Simulation summary

## AgTaTeO$_6$ in Pna2$_1$
DFT-HSE06 results
calculated bandgap energy: 2.8 eV

## ordered InSb$_{0.5}$P$_{0.5}$ in I$\bar{4}$2d
DFT-HSE06 results
calculated bandgap energy: 0.7 eV

## Pb$_{10}$Hf$_3$Sn$_7$O$_{30}$ in R3
DFT-HSE06 results
calculated bandgap energy: 3.9 eV

## GaGeCN in P3m1
G0W0 with spin-orbit coupling results
calculated bandgap energy: 3.3 eV

## TlSbSe$_2$ in C2/c
DFT-HSE06 results
calculated bandgap energy: 1.0 eV
experimental value: TlSbSe2 (monoclinic, P21): band gap 0.82 eV (single crystal)

## Bi4TaV3O16 in C2
r2SCAN+U results
calculated bandgap energy: 2.4 eV

## Li$_4$Ca$_3$O$_5$ in R$\bar{3}$m
DFT-HSE06 results
calculated bandgap energy: 5.7 eV

## KNaScInO4 in R3m
DFT-HSE06 results
calculated bandgap energy: 4.2 eV

## HfVB4 in Pbam
DFT-HSE06 results
calculated bandgap energy: 0.0 eV

## TlLaO3 in Pnma
G0W0 with spin-orbit coupling results
calculated bandgap energy: 2.0 eV

## Bi2FeCrO6 in Pc
r2SCAN+U results
calculated bandgap energy: 1.6 eV
experimental value: Bi2FeCrO6 (phase not stated): band gap 1.5 eV (solar cell absorber, gap depends on Fe/Cr ordering)

## Mg$_2$BeTa$_6$O$_{11}$ in P3m1
DFT-HSE06 results
calculated bandgap energy: 1.4 eV

## KSbS2 in Cc
DD-r2SCANH with spin-orbit coupling results
calculated bandgap energy: 3.1 eV
experimental value: KSbS2 (C2/c): band gap 1.67 eV (polycrystal, 300 K, database entry flagged as not calculated)

## SrPb$_3$Dy$_2$Ta$_2$O$_{12}$ in P2$_1$
DFT-HSE06 results
remark: 4f levels left out
calculated bandgap energy: 4.3 eV

## Cu4B4TeSe7 in P1
DFT-r2SCAN results
calculated bandgap energy: 1.7 eV

## KMoAs in P63/m
DFT-r2SCAN results
calculated bandgap energy: 0.1 eV

## KGa$_5$N$_5$H in P3m1
DFT-HSE06 results
calculated bandgap energy: 2.4 eV

## ordered CsBr$_{0.5}$Cl$_{2.5}$ in P2$_1$/m
DFT-HSE06 results
calculated bandgap energy: 3.8 eV

## Cs$_3$AlO$_3$ in C2/m
DFT-HSE06 results
calculated bandgap energy: 4.2 eV

## TlPb$_6$BiNiSi$_6$O$_{21}$ in R3c
DFT-HSE06 results
calculated bandgap energy: 3.7 eV

## (PH$_4$)Cl·3HF in R3
DFT-HSE06 results
calculated bandgap energy: 7.0 eV

## YAl(BO$_3$)$_2$ in R$\bar{3}$
DFT-HSE06 results
calculated bandgap energy: 7.4 eV

## ScAsSe$_2$S in Pnma
evGW0 results
calculated bandgap energy: 1.7 eV

## MgAl$_8$NO$_{13}$F$_3$ in P$\bar{1}$
DFT-HSE06 results
calculated bandgap energy: 0.0 eV